Calculated properties

Ba2Pd10H [Cmm2] by r2SCAN meta-GGA -> computed band gap 0.00 eV
MgTe [F-43m], no spin by r²SCAN+rVV10 -> computed minimum direct band gap 3.10 eV; vs experiment: MgTe (F-43m): band gap 3.6 eV
CaMgO2 [R-3m] by r2SCAN meta-GGA -> ρ_calc 3.48 g cm⁻³, formation energy with respect to competing phases 93 meV/atom, cohesive energy of the solid 5.37 eV per atom
Bi15Sc16WO48 [R3] by r2SCAN meta-GGA -> bulk modulus 104 GPa
KLiGd2Mo4O16 [C2/c] by r2SCAN meta-GGA -> ΔEf -2.61 eV per atom
(100) MgHg4Te5 surface [I-4m2], against: water by band alignment (HSE06, as a correction to r²SCAN+rVV10) -> height of the HSE06 conduction band edge above the water reduction level at pH 7 -0.70 eV, VBM offset below the O₂/H₂O redox level at pH 7 (HSE06) 0.07 eV, min(HER margin, OER margin) at pH = 7 from HSE06 -0.70 eV
ZnRuO4 [I-4] by r2SCAN meta-GGA -> largest atomic magnetic moment 0.79 Bohr magnetons, volume magnetization μ0M 0.00 T, E(lowest non-FM order) − E(FM) -16 meV per magnetic atom
Sn3Te4 [R-3m] by r²SCANh -> ρ_calc 6.30 g cm⁻³, formation energy with respect to competing phases 2 meV/atom
KHoTe4 [P4/nbm] by r²SCAN+rVV10 -> bulk modulus 32 GPa
Ba3Mo2O9 [R-3m] by HSE06 hybrid DFT -> net magnetization 0.00 μB per atom
Mg3BN3 [P63/mmc], compare: mixture by DFT (PBEsol) -> PBEsol equilibrium volume 12.40 A^3/atom, energy of formation ΔEf (GGA-PBEsol) -0.898 eV per atom; vs experiment: volume 12.46 Å³/atom (diffraction)
Ni4GaGe [Pmc21] by r2SCAN meta-GGA -> ΔEf -0.30 eV per atom